SnCl₃Br (No. 31), at 1 GPa | HSE06+D3 | atomic volume: 31.7 A^3/atom
Sr₂Cu₃O₅ (No. 71), -2.25% biaxial strain in the (001) plane, other dimensions held | r²SCAN | mean distance to the closest neighbouring atom: 2.043 Å | min. O–1NN distance: 1.915 Å | longest O bond length in the first coordination shell: 2.134 Å
TeO3 (P6322) | WC | calculated smallest valence-to-conduction band gap at the same k-point: 0.481 eV
TiSnS₂Se₂ (No. 164) | r²SCAN+rVV10 | atomic volume: 22.9 A^3/atom
Mn₄CoPtNi₄ (No. 83) | DFT-LDA (remark: not the ground state; doubtful) | E_f: 0.02 eV per atom
Ru2RhAl (P4/mmm) | PET-OMat-S (machine-learned potential) | E_f: -0.11 eV per atom
Sr2HfIrO6 (C2/m), at 10 GPa | SevenNet-0 (machine-learned potential) | atomic volume: 12.6 A^3/atom
R-Nb₂O₅, +1.5% biaxial strain in the (100) plane | HSE | lattice constant a: 12.67 Å | b: 3.875 Å | unit-cell parameter c: 4.037 Å | volumetric mass density: 4.454 g/cc | mean distance to the closest neighbouring atom: 1.843 Å | min. O–1NN distance: 1.747 Å; vs expt.: unstrained Nb2O5 (phase not stated): density = 4.47 g/cm³ (theoretical (fully dense))
Lu₂MnIr₄As₃ (No. 115) | SevenNet-l3i5 (machine-learned potential) (remark: not the ground state; doubtful: it relaxed to a cell whose proportions differ from the given one's by over 8%) | modulus of rigidity (Hill average): 36.80 GPa | Young's modulus E in the Hill approximation: 102.1 GPa | elastic modulus C11: 180.7 GPa | elastic modulus C12: 128.3 GPa | elastic modulus C13: 122.2 GPa | elastic modulus C33: 258.2 GPa
C₁₄H₁₆Cl₂N₂O₆ (No. 2), at 0.5 GPa | DFT-LDA | calculated smallest valence-to-conduction band gap at the same k-point: 1.393 eV
IrCo₃Al₄ (No. 123) | PET-OMat-S (machine-learned potential) (remark: without LO-TO splitting) | ω_max(Γ): 421 cm^-1
CoIn2Ni9 (P4/mmm) | MACE-MPA-0 (machine-learned potential) | E_f: -0.02 eV per atom
ZrMnGe (No. 139), +1.5% uniaxial strain along [001] | GGA-PBEsol | E_strained − E_unstrained: 2.197 meV atom⁻¹ | uniaxial stress (+ tensile, − compressive): 3.106 GPa
BiSbS₃ (No. 9) | GGA-PBEsol | d_avg (S site to first-shell neighbours): 2.685 Å
Lu6Bi2O (Fm-3m) | MACE-MPA-0 (machine-learned potential) | E_f: -0.83 eV per atom
Ti₃NbC₂N₂ (No. 166) | optPBE-vdW | E_f: -1.35 eV per atom
PtHgF₆ (No. 148), on the lattice of NiHgF6 | r²SCAN | modulus of rigidity (Hill average): 15.24 GPa | Young's modulus E in the Hill approximation: 43.12 GPa | elastic modulus C11: 118.0 GPa | elastic modulus C12: 82.42 GPa | elastic modulus C13: 75.43 GPa
AlGaS₂Se (No. 36), +1.6% biaxial strain in the (010) plane | DD-r²SCANH | calculated smallest valence-to-conduction band gap at the same k-point: 3.658 eV
MgSc2Pb2 (P4/mbm) | GGA-PBEsol | E_f: -0.33 eV per atom
CsCl-type SrO, at 20 GPa | DFT-LDA | electron effective mass m*: 0.43 m0; vs expt.: SrO (Fm-3m) at ambient pressure: electron mass = 0.77 m_e (polaron, Hall mobility)
La₂Pd₄Al₃Si (No. 115), +1.6% biaxial strain in the (100) plane | HSE (remark: doubtful) | DOS near EF (about ±0.2 eV): 0.486 states/eV per atom
K₄NiP₂ (No. 166), on the lattice of K4PtP2 | r²SCAN | mean distance to the closest neighbouring atom: 2.847 Å | avg. NN distance at the Ni site (2 neighbors): 2.125 Å
C10H4Br2N4S4 (P21/c), at 4 GPa | r²SCAN+rVV10 | electron effective mass m*: 1.49 m0
Au2WS4 (I-42m) | DFT-LDA | lowest zone-center optical phonon frequency (negative if imaginary): 43.50 cm^-1
fcc Ar (Fm-3m), -0.8% biaxial strain in the (111) plane | HSE06+D3 | calculated smallest valence-to-conduction band gap at the same k-point: 10.20 eV | E_strained − E_unstrained: 0.114 meV atom⁻¹ | mean biaxial stress (tension positive): -0.049 GPa; vs expt.: unstrained Ar (Fm-3m): band gap = 14.15 eV
C₈H₆O₄ (No. 2), at 4 GPa | HSE06+D3(BJ) | atomic volume: 8.0 A^3/atom; vs expt.: C8H6O4 (P-1) at ambient pressure: volume = 9.85 Å³/atom (298 K, diffraction)
columbite-type SnO₂, -4.5% biaxial strain in the (100) plane, other dimensions held | GGA-PBEsol | orientationally averaged effective hole mass (harmonic average): 1.479 m0 | 50th-percentile optical transition energy: 9.435 eV | E_strained − E_unstrained: 65.10 meV atom⁻¹ | mean biaxial stress (tension positive): -20.21 GPa
B2 RuGa (No. 221), +1.5% biaxial strain in the (001) plane, other dimensions held | r²SCAN | lowest zone-center optical phonon frequency (negative if imaginary): 199.3 cm^-1
PuRu (No. 221), +2.4% uniaxial strain along [110] | PET-OMat-S (machine-learned potential) | lowest zone-center optical phonon frequency (negative if imaginary): 112.3 cm^-1
ordered BaMo₀.₅W₀.₅O₃ (No. 225) | MS-PBEl | net spin moment: 0.20 Bohr magnetons per atom
SrPtCuZn (No. 160) | r²SCAN | elastic modulus C13: 24.31 GPa | elastic modulus C33: 97.06 GPa | elastic modulus C44: 14.94 GPa | Poisson's ratio (Voigt–Reuss–Hill average): 0.315 | longitudinal sound speed in the polycrystalline material: 3.582 km s⁻¹ | transverse wave speed cT in a polycrystalline solid: 1.861 km s⁻¹
ordered Sn₀.₇₅Si₀.₇₅Ge₀.₅C (No. 156) | DFT-LDA | calculated energy band gap: 0.00 eV